tetragonal ZrF4: calculated and measured properties

Volume
- experiment: 12.04 Å³/atom (293 K, diffraction)
- calculated, r²SCAN: 12.11 Å³/atom